With HSE06@PBE, we obtain for HfZrSi₂O₈ [I4̄m2, #119] ((001) biaxial strain, ε = -1.5%) a calculated E_g^dir of 7.552 eV. With LDA, we obtain for wurtzite GaAs [P63mc] a calculated E_g^dir of 0.452 eV. Experimentally, GaAs (F-43m) has a band gap of 1.42 eV (300 K). Calculations on CdSnO₂ [P4/nmm, #129] (external pressure of 1.5 GPa) with HSE06@PBE yield a calculated E_g^dir of 1.690 eV. Calculations on Fe₇Co [Immm, #71] ((001) biaxial strain, ε = +1%) with MEAM (force field) yield a cell volume per atom of 11.8 Å³/atom. With PBE, we obtain for TiWO₅ [Pmm2, #25] (constrained to the SnWO₅ lattice) a CBM effective mass of 0.57 m_0. Calculations on SrPbTi₂O₆ [I4mm, #107] with optB88-vdW (remark: doubtful) yield a harmonic mean of the directional hole effective masses of 1.523 m_0. With PET-OMat-S (machine-learned potential), we obtain for Y₃Sc₃InN₇ [R3m, #160] a min. optical phonon freq. at Γ (imag. as negative) of 63.29 1/cm. With HSE06, we obtain for NaCrO₂ [C2/m, #12] (constrained to the CuCrO₂ lattice) a calculated electronic band gap of 2.24 eV. With LDA, we obtain for Hf₂IrAgSn₂ [R3m, #160] (under uniaxial strain of -0.8% in the [11̄00] direction) a cell volume per atom of 20.7 Å³/atom. Calculations on Zr₃Hf₃N₈ [Imm2, #44] with PET-MAD-S 1.6 (machine-learned potential) (remark: without LO-TO splitting) yield a maximum zone-center phonon frequency (no LO-TO splitting) of 804 1/cm. Calculations on SnGe₃Se₄ [Pm, #6] (under uniaxial strain of +1% in the [100] direction) with LDA (remark: doubtful) yield a CBM effective mass of 0.18 m_0. Calculations on InGaAlP₃ [Imm2, #44] ((001) biaxial strain, ε = -1.5%) with PBE yield a harmonic mean of the directional hole effective masses of 0.231 m_0, an E_strained − E_unstrained of 3.760 meV per atom and an average in-plane stress (tensile positive) of -1.774 GPa. Calculations on zinc-blende YN with PET-MAD-S 1.6 (machine-learned potential) yield a Θ_D (elastic) of 363.3 K. Calculations on VTaC₂ [R3̄m, #166] ((0001) biaxial strain, ε = -0.5%) with PBE yield a cell volume per atom of 10.1 Å³/atom. Calculations on TiVO₄ [I4̄m2, #119] (constrained to the TiNbO₄ lattice) with PBEsol yield a net magnetic moment μ of 0.17 Bohr magnetons per atom. Calculations on K2NiF4-type Ca₂SiO₄ [I4/mmm, #139] with PBE yield a cell volume per atom of 10.9 Å³/atom. When Ca2SiO4 (P21/c) is measured, the volume is 12.33 Å³/atom (diffraction). With MACE-MPA-0 (machine-learned potential), we obtain for YAl₃O₆ [R3, #146] a C44 of 88.57 GPa, a Poisson's ratio (Hill) of 0.276, a longitudinal wave velocity of the polycrystalline aggregate of 8.384 km/s, a transverse acoustic velocity v_T in polycrystalline form of 4.663 km/s and a Θ_D (elastic) of 720.1 K. Calculations on a two-dimensional (2D) nanosheet of ZrNCl (biaxial strain ε_∥ = -1.2%) with CHGNet 0.3.0 (machine-learned potential) (remark: without LO-TO splitting) yield a maximum zone-center phonon frequency (no LO-TO splitting) of 462 1/cm. With rSCAN, we obtain for Na₂MnO₃ [C2/m, #12] (remark: not the ground state; doubtful: it includes the strain energy of another functional's geometry) a formation enthalpy of -2.02 eV atom⁻¹. With GW (G₀W₀@PBE), we obtain for W₂SSeTe₂ [P3m1, #156] a calculated electronic band gap of 0.84 eV. With PBE, we obtain for HfZrMo₄N₆ [P312, #149] a calculated electronic band gap of 0.00 eV. Calculations on A15 Nb3Pt [Pm-3n] with PBE yield a cell volume per atom of 17.4 Å³/atom. In the lab, it shows a volume of 17.16 Å³/atom (diffraction). With PBE0, we obtain for stannite Cu2ZnGeS4 [I-42m] (at 4 GPa) a calculated electronic band gap of 2.57 eV. Measurements on Cu2ZnGeS4 (stannite, I-42m) at ambient pressure find a band gap of 2.25 eV (300 K, direct). With PBE+D3(BJ), we obtain for NbSSe [P-6m2] a cell volume per atom of 19.9 Å³/atom. With PBEsol, we obtain for Sc₄GaAlAs₆ [P3m1, #156] a formation enthalpy of -0.65 eV atom⁻¹. With SevenNet-l3i5 (machine-learned potential), we obtain for a two-dimensional (2D) nanosheet of P (biaxial strain ε_∥ = +1.6%) a min. optical phonon freq. at Γ (imag. as negative) of 137.5 1/cm. Calculations on La₂GaAlO₆ [P4/mbm, #127] with PBE+D3(BJ) (remark: doubtful: it includes the strain energy of another functional's geometry) yield a ΔE relative to the I4/m configuration of 0.517 meV per atom. With LDA, we obtain for LiCNi₃ [Pm3̄m, #221] a calculated electronic band gap of 0.00 eV. Calculations on In2Ga3AlSb6 [Pmm2] (-1.2% biaxial strain in the (100) plane) with PBEsol yield a cell volume per atom of 30.2 Å³/atom. Calculations on ThSbSe [P4/nmm, #129] with SevenNet-l3i5 (machine-learned potential) yield a min. optical phonon freq. at Γ (imag. as negative) of 45.37 1/cm. With r2SCAN, we obtain for NaLaTi₂O₆ [Amm2, #38] a calculated E_g^dir of 2.644 eV. Calculations on InAgBr2 [R3m] with PET-MAD-S 1.6 (machine-learned potential) yield a formation enthalpy of -0.60 eV atom⁻¹.